Q: What does r2SCAN+D4, averaged at 300 K give for Ge2TeI2 (P-3m1)?
A: The avg. mh* is 0.43 m0.

Q: What does r2SCAN, averaged at 300 K give for tetragonal ordered SrSn0.5Ge0.5O3 (No. 87)?
A: The avg. mh* is 1.71 m0.

Task: estimate the r2SCAN+rVV10, averaged at 300 K result for rhombohedral Ba2BiI (No. 166).
Answer: avg. mh* 1.83 m0

Q: What does r2SCAN+D4, averaged at 300 K give for monoclinic mercury(I) tungstate (Hg2WO4) (No. 15)?
A: The avg. mh* is 0.71 m0.

Q: What does r2SCAN+rVV10, averaged at 300 K give for trigonal Sn4Se3Cl2 (No. 164)?
A: The avg. mh* is 0.43 m0.

Task: estimate the r2SCAN, averaged at 300 K result for monoclinic Ba2LaAg5S6 (No. 12).
Answer: avg. mh* 1.37 m0

Task: estimate the r2SCAN, averaged at 300 K result for tetragonal lithium gallium oxide (LiGaO2) (No. 122).
Answer: avg. mh* 2.32 m0

Task: estimate the r2SCAN, averaged at 300 K result for orthorhombic CaPtO3 (No. 63).
Answer: avg. mh* 2.48 m0

Task: estimate the r2SCAN, averaged at 300 K result for orthorhombic TlCuHfSe3 (No. 63).
Answer: avg. mh* 0.54 m0

Task: estimate the r2SCAN+rVV10, averaged at 300 K result for orthorhombic CuHgSeI (No. 33).
Answer: avg. mh* 1.20 m0

Task: estimate the r2SCAN+rVV10, averaged at 300 K result for rhombohedral thallium(I) metavanadate (TlVO3) (No. 148).
Answer: avg. mh* 0.89 m0

Q: What does a calculation of effective masses (r2SCAN on HSE06's structure, without spin-orbit coupling) give for β-lutetium disilicate?
A: The avg. mh* is 3.75 m0, the m*_DOS,e is 0.49 m0, the lightest principal electron mass is 0.47 m0, the m*e along the heaviest axis is 0.51 m0, the interband spacing to the next-higher band at the electron band edge is 1.62 eV and the hole density-of-states effective mass is 4.69 m0.

Task: estimate the r2SCAN+rVV10, averaged at 300 K result for monoclinic Cr2GeSe4 (No. 12).
Answer: avg. mh* 0.52 m0

Q: What does a calculation of effective masses (r2SCAN on HSE06's structure, without spin-orbit coupling) give for CsYO2 (P63/mmc)?
A: The avg. mh* is 1.89 m0, the m*_DOS,e is 1.19 m0, the lightest principal electron mass is 0.41 m0, the m*e along the heaviest axis is 0.78 m0, the interband spacing to the next-higher band at the electron band edge is 0.61 eV and the hole density-of-states effective mass is 2.08 m0.

Q: What does r2SCAN+rVV10, averaged at 300 K give for CaY2Te4 (P2/m)?
A: The avg. mh* is 0.54 m0.

Q: What does a calculation of effective masses (r2SCAN on HSE06's structure, without spin-orbit coupling) give for YSnSbO6 (P42nm)?
A: The avg. mh* is 2.23 m0, the m*_DOS,e is 0.34 m0, the lightest principal electron mass is 0.33 m0, the m*e along the heaviest axis is 0.36 m0, the interband spacing to the next-higher band at the electron band edge is 1.92 eV and the hole density-of-states effective mass is 2.18 m0.

Q: What does r2SCAN, averaged at 300 K give for monoclinic GaBO2Te (No. 5)?
A: The avg. mh* is 0.40 m0.

Q: What does r2SCAN, averaged at 300 K give for cubic Ba8HfSn7O24 (No. 221)?
A: The avg. mh* is 2.02 m0.

Task: estimate the r2SCAN, averaged at 300 K result for rhombohedral GaAlO3 (No. 148).
Answer: avg. mh* 2.24 m0

Q: What does r2SCAN+rVV10, averaged at 300 K give for rhombohedral ordered MnSe0.8S0.2 (No. 166)?
A: The avg. mh* is 0.41 m0.

Q: What does r2SCAN+rVV10, averaged at 300 K give for orthorhombic GeS (Pnma)?
A: The avg. mh* is 1.04 m0.
When GeS (Pnma) is measured, the hole mass is 2.44 m_e (orthorhombic layered, along c, 77 K, ARPES).

Q: What does r2SCAN, averaged at 300 K give for kyawthuite (bismuth antimonate)?
A: The avg. mh* is 2.52 m0.

Q: What does r2SCAN+rVV10, averaged at 300 K give for chalcopyrite silver gallium diselenide (No. 122)?
A: The avg. mh* is 0.55 m0.

Task: estimate the a calculation of effective masses (r2SCAN on HSE06's structure, without spin-orbit coupling) result for chalcopyrite BeCN2 (I-42d).
Answer: avg. mh* 0.72 m0, m*_DOS,e 0.39 m0, lightest principal electron mass 0.35 m0, m*e along the heaviest axis 0.49 m0, interband spacing to the next-higher band at the electron band edge 3.85 eV and hole density-of-states effective mass (r2SCAN) 0.66 m0

Q: What does r2SCAN+rVV10, averaged at 300 K give for tetragonal silver aluminum disulfide (AgAlS2) (No. 115)?
A: The avg. mh* is 1.58 m0.

Q: What does r2SCAN, averaged at 300 K give for rhombohedral ordered Y2Sn0.5Ge1.5O7 (No. 166)?
A: The avg. mh* is 1.99 m0.

Q: What does r2SCAN+U, averaged at 300 K give for double perovskite NiMnIn2O6?
A: The avg. mh* is 1.62 m0.

Task: estimate the r2SCAN+rVV10, averaged at 300 K result for orthorhombic InGaS3 (No. 40).
Answer: avg. mh* 0.96 m0

Q: What does r2SCAN, averaged at 300 K give for monoclinic Al2GeI8 (No. 12)?
A: The avg. mh* is 1.98 m0.

Task: estimate the a calculation of effective masses (r2SCAN on HSE06's structure, without spin-orbit coupling) result for spinel MgSc2Se4 (Fd-3m).
Answer: avg. mh* 0.85 m0, m*_DOS,e 0.53 m0, lightest principal electron mass 0.57 m0, m*e along the heaviest axis 0.57 m0, interband spacing to the next-higher band at the electron band edge 0.21 eV and hole density-of-states effective mass 1.99 m0

Q: What does r2SCAN, averaged at 300 K give for trigonal Mg2In2S5 (No. 164)?
A: The avg. mh* is 2.55 m0.

Task: estimate the r2SCAN+rVV10, without spin-orbit coupling, averaged at 300 K result for rhombohedral LiSi6S (No. 166).
Answer: avg. mh* 0.46 m0